Calculated properties

LiPtH (P4/mmm) / LDA / V/N: 9.8 Å^3/atom
BeMgSi2As4 (I-42m) / HSE06 / effective mass of electrons: 0.17 m_0
AlGaCuTi (Pmmm, No. 47), in the unit cell of HfCuGaAl / PBEsol / bulk resistivity at room temperature: 16.4 μΩ-cm
CoNiGe2Si2 (R-3m) / PBEsol / K$_0$: 153 GPa
Pt$_3$B$_2$ (R-3c, No. 167) / PET-OMAD-S (machine-learned potential) / formation energy per atom: -0.23 eV/atom
fluorite-type CrO$_2$ / WC / magnetization M: 0.67 Bohr magnetons per atom [measured: CrO2 (rutile, P42/mnm): saturation moment per atom = 0.667 μB]
ordered GaP$_{0.875}$As$_{0.125}$ (R3m, No. 160) / r²SCAN (remark: without LO-TO splitting) / maximum zone-center phonon frequency (no LO-TO splitting): 392 cm-1
GeHf$_2$C$_3$ (P3m1, No. 156) / PBEsol (remark: without LO-TO splitting) / maximum zone-center phonon frequency (no LO-TO splitting): 712 cm-1
Sr2LaTaSe6 (R-3) / GAM / V/N: 31.5 Å^3/atom
SnCdAg$_2$Se$_2$S$_2$ (Pm, No. 6) / r²SCAN / formation energy per atom: -0.38 eV/atom
AlSc$_2$Ga$_2$N$_5$ (R3m, No. 160) / DD-r2SCANH / theoretical smallest direct gap: 2.671 eV
HfMgN$_2$ (I4$_1$/amd, No. 141) / SCAN0 / theoretical smallest direct gap: 2.727 eV
Ru$_3$Ti$_3$GeSi$_2$ (P-62m, No. 189) / PET-OMat-S (machine-learned potential) / formation energy per atom: -0.73 eV/atom
hexagonal diamond Si (P63/mmc), +1% uniaxial strain along [0001] / GFN1-xTB (tight binding) / V/N: 22.2 Å^3/atom [measured: unstrained Si (Fd-3m): volume = 20.02 Å³/atom (diffraction)]
Al3P2As (I-4m2), +1.5% biaxial strain in the (001) plane / GFN1-xTB (tight binding) / wavenumber of the lowest-lying optical phonon at the Brillouin zone centre (negative if imaginary): 85.25 cm-1
Al$_4$V$_3$ (Immm, No. 71) / AM05 (remark: doubtful: it includes the strain energy of another functional's geometry) / formation energy per atom: -0.11 eV/atom
In4AlP5 (I-4m2) / PET-OMAD-S (machine-learned potential) / G$_{VRH}$: 32.50 GPa / polycrystalline Young's modulus (Hill): 84.17 GPa / elastic constant C$_{11}$: 118.7 GPa / elastic constant C$_{12}$: 32.56 GPa / elastic constant C$_{13}$: 54.67 GPa / elastic constant C$_{33}$: 94.74 GPa
D022 VPt3 (I4/mmm), +1.5% uniaxial strain along [110] / r²SCAN / magnetization M: 0.26 Bohr magnetons per atom [measured: unstrained VPt3 (I4/mmm): saturation moment per atom = 0.025 μB (4.2 K, high-field magnetization to 150 kOe)]
YIn2GaN4 (P-42m), on the lattice of YScIn2N4 / r²SCAN / avg. NN distance r$_{NN}$: 2.107 Å / average nearest-neighbor distance at the 4-coordinate Ga site: 2.031 Å
Y2ScSi6 (P6/mmm) / LDA (VWN) (remark: doubtful) / density of states N(E) averaged over approximately E$_F$ ± 0.2 eV: 0.593 states/eV per atom
NaClF$_2$ (P6$_3$/mmc, No. 194) / PBEsol / formation energy per atom: -1.65 eV/atom
Mo$_2$W$_2$Si$_7$Ge (I4mm, No. 107) / LDA / density of states N(E) averaged over approximately E$_F$ ± 0.4 eV: 0.144 states/eV per atom
B$_2$NP (P-4m2, No. 115) / HSE06 / theoretical smallest direct gap: 1.465 eV
PtTiGe (P-6m2, No. 187) / HSE06 / formation energy per atom: -0.88 eV/atom